Computed values

DFT (PBEsol) gives PbCuAsF (P4/nmm) an atomic volume of 17.5 Å3/atom.

DFT (PBEsol) gives Hf<sub>4</sub>NiPd<sub>7</sub>Sn<sub>4</sub> (P-43m) an atomic volume of 17.1 Å3/atom.

DFT-LDA predicts that Ca3Ag3AsP2 (P-6) has an atomic volume of 19.1 Å3/atom.

DFT (PBEsol) gives elemental silicon (P2<sub>1</sub>/m) an atomic volume of 20.6 Å3/atom. In experiments on Si (Fd-3m), the volume is 20.02 Å³/atom (diffraction).

PET-MAD-S 1.6 (machine-learned potential) predicts that K<sub>4</sub>BeP<sub>2</sub> (R-3m) has an atomic volume of 31.9 Å3/atom. Experimentally, it has a volume of 32.36 Å³/atom (diffraction).

rev-vdW-DF2 gives ordered Si<sub>0.25</sub>Ge<sub>0.75</sub>S (C2) an atomic volume of 25.8 Å3/atom.

PET-OMat-S (machine-learned potential) gives NiAu<sub>2</sub>Ga<sub>2</sub> (P3m1) an atomic volume of 17.2 Å3/atom.

DFT (PBEsol) predicts that Cs<sub>3</sub>RbGd<sub>4</sub>Se<sub>8</sub> (R-3m) has an atomic volume of 31.5 Å3/atom.